We ran mBEEF on Ni₆Pd [No. 166] (remark: doubtful: it includes the strain energy of another functional's geometry) and found that its formation energy from the elements is 0.04 eV/atom.

We ran r²SCAN+rVV10 on Y8FeGa2 [C2/m] and found that its formation energy from the elements is -0.19 eV/atom.

We ran GGA-PBEsol on LaSe2 [P21/c] and found that its formation energy from the elements is -1.79 eV/atom.

When SnBe₂GeP₄ [No. 82] is calculated with HSE06 hybrid DFT, the formation energy from the elements is -0.30 eV/atom.

When AgAu₃ [No. 139] is calculated with HSE06 hybrid DFT (remark: doubtful: it includes the strain energy of another functional's geometry), the formation energy from the elements is -0.04 eV/atom.

We ran PET-MAD-S 1.6 (machine-learned potential) on GaTa₄TeSe₃S₄ [No. 160] and found that its formation energy from the elements is -0.99 eV/atom.

When SnIn₂Ag₈ [No. 12] is calculated with GGA-PBEsol, the formation energy from the elements is -0.04 eV/atom.

We ran r2SCAN meta-GGA on RbKZn2P2 [P-3m1] and found that its formation energy from the elements is -0.57 eV/atom.

When Ni₃Sb [No. 221] is calculated with DFT-LDA (remark: doubtful: it includes the strain energy of another functional's geometry), the formation energy from the elements is -0.17 eV/atom. Measurements on Ni3Sb (δ, Pmmn) find a formation enthalpy of -75.3 kJ/mol.

We ran GGA-PBEsol on Zn₂IrSr [No. 166] and found that its formation energy from the elements is -0.24 eV/atom.

We ran PET-OMAD-S (machine-learned potential) on CuTi₃Hf₃Te₂ [No. 189] and found that its formation energy from the elements is -0.38 eV/atom.

When Rh₃Co₃Mn₂Ti₈ [No. 139] is calculated with GGA-PBEsol, the formation energy from the elements is -0.54 eV/atom.

We ran MACE-MPA-0 (machine-learned potential) on PtPd₅ScMg [No. 24] and found that its formation energy from the elements is -0.70 eV/atom.

We ran r2SCAN meta-GGA on SnPb2P2Se6 [P3] and found that its formation energy from the elements is -0.32 eV/atom.

When Pb₄Sn₄Pd₇ [No. 6] is calculated with GGA-PBEsol, the formation energy from the elements is -0.36 eV/atom.

We ran PET-OMAD-S (machine-learned potential) on Rh₉Sc₂La [No. 12] and found that its formation energy from the elements is -0.44 eV/atom.

When Ru₃CuNi₂Pt₂ [No. 107] is calculated with rVV10 (remark: doubtful: it includes the strain energy of another functional's geometry), the formation energy from the elements is 0.17 eV/atom.

We ran r²SCAN+rVV10 on GaCoMo [No. 216] and found that its formation energy from the elements is -0.09 eV/atom.

We ran PET-OMat-S (machine-learned potential) on MnZrHfSi₂ [No. 12] and found that its formation energy from the elements is -0.78 eV/atom.

We ran r2SCAN meta-GGA on PdZn₃Au₁₀W₂ [No. 38] and found that its formation energy from the elements is 0.15 eV/atom.

When NbTa₂N₃ [No. 38] is calculated with DFT-LDA (remark: doubtful: it includes the strain energy of another functional's geometry), the formation energy from the elements is -1.56 eV/atom.

When Y2Sc4P2As3Sb [Cm] is calculated with HSE06 hybrid DFT, the formation energy from the elements is -1.57 eV/atom.

When Ba₄C₂N₄Br₂ICl [No. 1] is calculated with TM (remark: doubtful: it includes the strain energy of another functional's geometry), the formation energy from the elements is -1.55 eV/atom.

When GaAu₃Mg₄ [No. 123] is calculated with r²SCAN+SOC (remark: doubtful: it includes the strain energy of another functional's geometry), the formation energy from the elements is -0.49 eV/atom.

We ran r2SCAN meta-GGA on Li₃Na₂SbO₅ [No. 8] and found that its formation energy from the elements is -1.91 eV/atom.

We ran HSE06 hybrid DFT on AgTaHf [No. 129] (remark: doubtful: it includes the strain energy of another functional's geometry) and found that its formation energy from the elements is -0.04 eV/atom.

When Bi₂TeSeS [No. 12] is calculated with r2SCAN meta-GGA (remark: doubtful: it includes the strain energy of another functional's geometry), the formation energy from the elements is -0.38 eV/atom.

We ran GGA-PBEsol on Al₃WMo₂O₁₂ [No. 12] and found that its formation energy from the elements is -2.53 eV/atom.

We ran SCAN on In2Ga2S3Se [Cm] (remark: doubtful: it includes the strain energy of another functional's geometry) and found that its formation energy from the elements is -0.67 eV/atom.

When NbSe₅ [No. 63] is calculated with r²SCAN+D3(BJ), the formation energy from the elements is -0.47 eV/atom.

When Sr2As5P [Cm] is calculated with MACE-MPA-0 (machine-learned potential), the formation energy from the elements is -0.61 eV/atom.

When SnAg₃ [No. 194] is calculated with GGA-PBEsol, the formation energy from the elements is -0.05 eV/atom. In the lab, SnAg3 (Pmmn) shows a formation enthalpy of -18.8 kJ/mol (extrapolated from measurements at 327 to 427 K, at 298 K, by electromotive force measurements).